Computed values

Compound & Space group & Case & measured & Method & Remark & Result \\
\hline
rhombohedral aluminum oxide & R-3, No. 148 & - & Al2O3 (corundum, R-3c): formation enthalpy -1675 kJ/mol (298 K) & GGA-PBE & - & formation enthalpy -2.9 eV atom⁻¹ \\
tetragonal In1 P1 S4 & I-4, No. 82 & -1% biaxial strain in the (001) plane & unstrained In1 P1 S4 (I-4): band gap 3.44 eV & LDA & - & calculated band gap E_g 2.2 eV \\
cubic B3 N4 Sc1 & P-43m, No. 215 & - & - & rSCAN & - & calculated E_g (direct) 3.965 eV \\
hexagonal Hg1 Li1 Sn1 & P6_3/mmc, No. 194 & - & - & GGA-PBE & - & formation enthalpy -0.2 eV atom⁻¹ \\
monoclinic Ga1 In2 P3 & Cm, No. 8 & Cm order & - & PBE+D3 & doubtful: it includes the strain energy of another functional's geometry & energy difference ΔE with respect to the Imm2 ordered configuration 5.698 meV per atom \\
monoclinic P2 Pt1 Se6 Sn1 & C2, No. 5 & - & - & r2SCAN+rVV10 & - & calculated band gap E_g 0.7 eV \\
Ruddlesden-Popper Sr3Mn2O7 & - & - & - & revPBE & - & total magnetic moment per atom 0.5 Bohr magnetons per atom \\
hexagonal Fe1 Nb1 S2 Se2 & P-6m2, No. 187 & - & - & optB86b-vdW & - & density of states N(E) averaged over approximately E_F ± 0.2 eV 0.695 states/eV per atom; spin polarization around the Fermi energy -13.60 %; max. atomic spin moment m_s 1.561 Bohr magnetons \\